## TaVMoSi6 (P2), +2.4% (001) biaxial strain
DFT (PBE) results
volume: 14 Å³/atom

## CuCd2ZnO4 (P3m1)
DFT (PBEsol) results
volume: 14 Å³/atom

## CoNi4Si10 (Immm), +2% (010) biaxial strain
DFT (PBEsol) results
volume: 13 Å³/atom

## TiTaCoAl3 (Amm2), +2.25% biaxial strain in the (010) plane
DFT (PBEsol) results
volume: 15 Å³/atom

## chromatite (calcium chromate), -0.75% (001) biaxial strain
revPBE results
volume: 15 Å³/atom
experiment: unstrained CaCrO4 (I41/amd): volume 13.89 Å³/atom (diffraction)

## NbMo (Pm-3m)
DFT (PBEsol) results
volume: 16 Å³/atom

## NbW2Mo (Pm), at 2 GPa
DFT (PBE) results
volume: 16 Å³/atom

## cubic perovskite lead metastannate, 4 GPa
MACE-MPA-0 (machine-learned potential) results
volume: 14 Å³/atom
experiment: PbSnO3 (Fd-3m) at ambient pressure: volume 15.39 Å³/atom (diffraction)

## ordered Hg0.25Zn0.75S (P3m1), +2% (10-10) biaxial strain
Stillinger-Weber (force field) results
volume: 21 Å³/atom

## pyrolusite (manganese dioxide), 5 GPa
DFT (PBE) results
volume: 9 Å³/atom
experiment: MnO2 (P42/mnm) at ambient pressure: volume 9.25 Å³/atom (diffraction)

## Hf2Zr5N7 (C2/m), C2/m ordering, 48% unlike pairs
DFT (PBEsol) results
volume: 12 Å³/atom

## RuNi (R-3m), +0.8% biaxial strain in the (0001) plane
PW91 results
volume: 13 Å³/atom

## Pb2SnS2Se (Cm)
AM05 results
volume: 26 Å³/atom

## Ag2Cu3InSn2 (Pm)
DFT (PBE) results
volume: 19 Å³/atom

## Ba2CrMnO6 (P-3m1), +2% (0001) biaxial strain
PET-OMat-S (machine-learned potential) results
volume: 15 Å³/atom

## Zn3S2Se (C222), uniaxially strained by -1.2% along [010]
PET-MAD-S 1.6+D3(BJ) (machine-learned potential) results
volume: 18 Å³/atom